Computed values

CsRbYInO4 (P2/m); PBEsol (remark: without LO-TO splitting); highest optical phonon frequency at Γ: 476 cm⁻¹
SnGeSe$_4$ (#12), (100) in-plane biaxial strain of +1.5%, no out-of-plane cell relaxation; rVV10 (remark: without LO-TO splitting); highest optical phonon frequency at Γ: 224 cm⁻¹
NiRhF6 (R-3), +2.4% biaxial strain in the (0001) plane, other dimensions held; PBEsol (remark: without LO-TO splitting); highest optical phonon frequency at Γ: 550 cm⁻¹
Al$_3$N$_2$P (#119); PET-MAD-S 1.6 (machine-learned potential) (remark: without LO-TO splitting); highest optical phonon frequency at Γ: 674 cm⁻¹
Pt$_2$PbSrBa$_2$O$_6$ (#8), (010) in-plane biaxial strain of +1.6%, no out-of-plane cell relaxation; SevenNet-l3i5 (machine-learned potential) (remark: without LO-TO splitting); highest optical phonon frequency at Γ: 561 cm⁻¹
intermetallic Mg$_2$RuGa$_3$ (#166), (0001) biaxial strain, ε = -3%; SevenNet-l3i5 (machine-learned potential) (remark: without LO-TO splitting); highest optical phonon frequency at Γ: 317 cm⁻¹
Al$_3$NP$_2$ (#156); PBEsol (remark: without LO-TO splitting); highest optical phonon frequency at Γ: 666 cm⁻¹
α-germanium telluride (#160), uniaxial strain ε = +0.5% along [1$\bar{1}$00]; PBEsol (remark: without LO-TO splitting); highest optical phonon frequency at Γ: 119 cm⁻¹; vs experiment: unstrained GeTe (rhombohedral, R3m): highest zone-centre phonon = 123 cm⁻¹ (A1 mode, Raman)
AuAgN$_4$Te$_2$ (#2), uniaxial strain ε = +1.5% along [010]; rVV10 (remark: without LO-TO splitting); highest optical phonon frequency at Γ: 2293 cm⁻¹
Sn$_3$Ge$_8$Pb (#156), (11$\bar{2}$0) in-plane biaxial strain of -2.25%, no out-of-plane cell relaxation; PBEsol (remark: without LO-TO splitting); highest optical phonon frequency at Γ: 266 cm⁻¹
AgInSb2 (Pmm2); PBEsol (remark: without LO-TO splitting); highest optical phonon frequency at Γ: 103 cm⁻¹
intermetallic IrRhZnSn (#216); PET-MAD-S 1.6 (machine-learned potential) (remark: without LO-TO splitting); highest optical phonon frequency at Γ: 192 cm⁻¹
CaCu2Sn2 (C2/m), -0.5% uniaxial strain along [001]; r2SCAN (remark: without LO-TO splitting); highest optical phonon frequency at Γ: 220 cm⁻¹
intermetallic TiRhNi$_2$ (#139), at p = 4.5 GPa; MACE-MPA-0 (machine-learned potential) (remark: without LO-TO splitting); highest optical phonon frequency at Γ: 232 cm⁻¹
intermetallic Y$_3$CuAl$_3$Sn$_2$ (#189); MACE-MPA-0 (machine-learned potential) (remark: without LO-TO splitting); highest optical phonon frequency at Γ: 263 cm⁻¹
Ge$_4$Si (#160); MACE-MPA-0 (machine-learned potential) (remark: without LO-TO splitting); highest optical phonon frequency at Γ: 345 cm⁻¹
intermetallic Y$_2$PtCu (#38); PBEsol (remark: without LO-TO splitting); highest optical phonon frequency at Γ: 179 cm⁻¹
N$_2$S$_3$O$_2$ (#15); HSE06+D3(BJ) (remark: without LO-TO splitting); highest optical phonon frequency at Γ: 1271 cm⁻¹
potassium yttrium sulfide KYS$_2$ (#166), (11$\bar{2}$0) in-plane biaxial strain of +2%, no out-of-plane cell relaxation; PBEsol (remark: without LO-TO splitting); highest optical phonon frequency at Γ: 260 cm⁻¹
intermetallic CaMgAu$_2$In$_2$ (#164), constrained to the SrMgAu$_2$In$_2$ lattice; PBEsol (remark: without LO-TO splitting); highest optical phonon frequency at Γ: 181 cm⁻¹
Cd$_2$AsI (#122); optB88-vdW (remark: without LO-TO splitting); highest optical phonon frequency at Γ: 240 cm⁻¹
zirconium tantalum titanium silicide ZrTaTi$_2$Si$_4$ (#6); PBEsol (remark: without LO-TO splitting); highest optical phonon frequency at Γ: 450 cm⁻¹
Sb$_2$Se$_2$Te (#166), applied [11$\bar{2}$0]–[0001] shear of +1.5%; HSE06+D3 (remark: without LO-TO splitting); highest optical phonon frequency at Γ: 206 cm⁻¹
cubic manganese hexafluorozirconate, (001) biaxial strain, ε = -1%; PBEsol (remark: without LO-TO splitting); highest optical phonon frequency at Γ: 643 cm⁻¹
In2Ga2PAs3 (R3m), +2% biaxial strain in the (10-10) plane; r2SCAN (remark: without LO-TO splitting); highest optical phonon frequency at Γ: 316 cm⁻¹
yttrium dialuminide (#191), (0001) biaxial strain, ε = +1%; LDA (remark: without LO-TO splitting); highest optical phonon frequency at Γ: 356 cm⁻¹
Sc3Co2Ga (P4/mmm); HSE03 (remark: doubtful; without LO-TO splitting); highest optical phonon frequency at Γ: 264 cm⁻¹
Hg6ZnS2Se5 (R3m); PBEsol (remark: without LO-TO splitting); highest optical phonon frequency at Γ: 259 cm⁻¹
nitrogen dioxide (#2); SevenNet-l3i5+D3(BJ) (machine-learned potential) (remark: without LO-TO splitting); highest optical phonon frequency at Γ: 1803 cm⁻¹; vs experiment: NO2 (Im-3): highest zone-centre phonon = 1724 cm⁻¹ (Raman)
AuPt2Zn (I-4m2), -1% biaxial strain in the (001) plane; PBEsol (remark: without LO-TO splitting); highest optical phonon frequency at Γ: 181 cm⁻¹
TlMgO$_6$Cl (#149); r2SCAN (remark: without LO-TO splitting); highest optical phonon frequency at Γ: 703 cm⁻¹
hafnium aluminum boride Hf$_2$AlB$_6$ (#191); PBEsol (remark: without LO-TO splitting); highest optical phonon frequency at Γ: 892 cm⁻¹